Calculated properties

* LaMg6Al2 in P4/mmm: revTPSS computed bandgap 0.00 eV
* trigonal Se in P3_121, no. 152, +1.5% [11-20]/[0001] shear strain: HLE16 computed bandgap 0.78 eV [experimental value: unstrained Se (P3121): band gap 1.8 eV (0 K)]
* trigonal W5Mo in P-3m1, no. 164: PBEsol+DMFT computed bandgap 0.00 eV
* rhombohedral ordered Cd0.5Mg0.5S in R3m, no. 160: hybrid DFT (HSE06) computed bandgap 2.78 eV
* monoclinic NaSnH in P2_1/m, no. 11: rev-vdW-DF2 computed bandgap 0.00 eV
* SrCaZn2Cl8 in I-4, +3.6% shear strain between [001] and [110]: optB86b-vdW computed bandgap 4.38 eV
* KLa2NbO6 in C2/m, +2% biaxial strain in the (001) plane: HSEsol computed bandgap 5.22 eV
* tetragonal ordered Cs0.5K0.5LiTe in P4mm, no. 99: DFT (LDA) computed bandgap 2.18 eV
* tetragonal CdZnSnSe4 in I-4, no. 82: PBEsol+D3(BJ) computed bandgap 0.77 eV
* cubic Cs2LiAlCl6 in Fm-3m, no. 225, at the lattice parameters of Cs2LiScCl6: DFT (r2SCAN) computed bandgap 4.66 eV
* tetragonal Fr2AsOClF4 in I4mm, no. 107: hybrid DFT (HSE06) computed bandgap 4.42 eV
* tetragonal La2PtMgN in P4/mmm, no. 123: MS-B86bl computed bandgap 0.00 eV
* LuAuSi in P63/mmc, on the lattice of LaAuSi: r2SCAN+D3(BJ) computed bandgap 0.00 eV
* Sb4SSeTe4 in Cm: M06-2X computed bandgap 2.52 eV
* AgHSe in Aem2, +3% biaxial strain in the (100) plane, other dimensions held: r2SCAN+rVV10 computed bandgap 1.55 eV
* orthorhombic CoNiAgCu in Pmm2, no. 25: hybrid DFT (HSE06) computed bandgap 0.00 eV
* trigonal SrAg2S2 in P-3m1, no. 164: revTPSS computed bandgap 0.86 eV
* tetragonal Fr2BaCl4 in I4/mmm, no. 139: DFT (r2SCAN) computed bandgap 5.01 eV
* tetragonal B3As2Sb in I-4m2, no. 119, +6.75% [001]/[110] shear strain: hybrid DFT (HSE06) computed bandgap 0.91 eV
* monoclinic MgZn5S2Se4 in Cm, no. 8: r2SCAN0 computed bandgap 3.76 eV
* Ra2AsI in R-3m: r2SCAN+SOC computed bandgap 1.48 eV
* face-centered cubic Au, uniaxial [110] strain of +2%: vdW-DF3-opt2 computed bandgap 0.00 eV [experimental value: unstrained Au (Fm-3m): band gap 0 eV (a metal, no gap)]
* NaTlFe2Se4 in C2: hybrid DFT (HSE06) computed bandgap 1.56 eV
* alpha-Bi2SeO5, uniaxial [001] strain of +0.8%: DFT (LDA) computed bandgap 2.71 eV
* cubic ordered Ge2.5Si0.5N4 in F-43m, no. 216, under biaxial strain of +1.5% in the (111) plane: HSE12s computed bandgap 3.19 eV
* orthorhombic ordered GaP0.25As0.5Sb0.25 in Pmm2, no. 25, at the lattice parameters of In4PAs2Sb: DFT-PBEsol computed bandgap 0.00 eV
* monoclinic ordered Ba0.5Sr1.5Pd2Ag in C2, no. 5: vdW-DF-cx computed bandgap 0.00 eV
* monoclinic PdAuZn in Cm, no. 8, under biaxial strain of -1.5% in the (001) plane: HSEsol computed bandgap 0.00 eV
* orthorhombic B5N3PAs in Imm2, no. 44, +2.25% [001]/[100] shear strain: hybrid DFT (HSE06) computed bandgap 1.20 eV
* cubic BN, uniaxial [001] strain of -2.4%: DFT (r2SCAN) computed bandgap 4.47 eV [experimental value: unstrained BN (cubic, F-43m): band gap 6.17 eV (single crystal, indirect, estimated from luminescence, cathodoluminescence)]
* Ba4SrAu2O8 in I4/mmm: GW (G0W0 from r2SCAN) computed bandgap 3.02 eV
* C40 CrSi2 in P6_222, no. 180, uniaxially strained by +4.5% along [11-20], zero transverse strain: DD-r2SCANH computed bandgap 0.74 eV [experimental value: unstrained CrSi2 (P6222): band gap 0.3 eV (approximate value)]